First-principles data

With r2SCAN+D3(BJ), we obtain for ilmenite-type MgGeO₃ (No. 148) (ε_[0001] = -3%, uniaxial) a lowest optical phonon frequency at Γ (imaginary shown as negative) of 213.1 cm⁻¹, a relative permittivity εr (electronic contribution, averaged over directions) of 3.385, a directionally averaged long-wavelength refractive index of 1.840 and a birefringence Δn (ne − no) of -0.097. Experiment gives unstrained MgGeO3 (phase not stated) a refractive index of 1.741 (at 589 nm, least principal value).
Calculations on zinc-blende HgSe (F-43m) (-1.5% uniaxial strain along [111], other dimensions held) with DFT-r2SCAN yield a computed band-gap energy of 0.00 eV. Experimentally, unstrained HgSe (F-43m) has a band gap of 0.0 eV (zero-gap material).
With DFT-r2SCAN, we obtain for In₄Si₃GeO₁₄ (No. 166) a hole effective mass (harmonic mean over directions) of 3.076 m_0, a maximum zone-centre phonon frequency ω_max of the modelled cell of 861.1 cm⁻¹ and an enthalpy of mixing ΔH_mix from the Fd3̄m end members In₂Si₂O₇ and In₂Ge₂O₇ of -2.037 meV/atom.
With DFT-HSE06, we obtain for Ag₄Li₂InGa (No. 123) a V/N of 17.0 Å^3/atom.
With PET-MAD-S 1.6 (machine-learned potential), we obtain for YTiP2 (R-3m) a formation energy per atom of -1.50 eV atom⁻¹.
Calculations on SrZn₅ (No. 216) with r2SCAN+SOC yield a V/N of 18.6 Å^3/atom. As measured, SrZn5 (Pnma) has a volume of 19.59 Å³/atom (diffraction).
With DFT-PBEsol, we obtain for MgBeSe₂ (No. 8) a V/N of 21.1 Å^3/atom.
With DFT-PBEsol, we obtain for Ti₄C₅ (No. 87) a density of electronic states g(E) within roughly 0.2 eV on either side of the Fermi level of 0.376 states/eV per atom.
With DFT-r2SCAN, we obtain for Ga₂SiTe (No. 122) (uniaxial ε_[001] = +2%, ε⊥ = 0) (remark: doubtful) a static k value of 15.0.
Calculations on WNi₃In₂ (No. 123) with TPSS yield a density of electronic states g(E) within roughly 0.2 eV on either side of the Fermi level of 0.689 states/eV per atom.
With MS-PBEl, we obtain for Ge₃CO₈ (No. 5) an effective mass of electrons of 0.67 m_0.
Calculations on Mg2BeSe3 (Cc) with DFT-PBEsol yield a compression modulus of 56 GPa.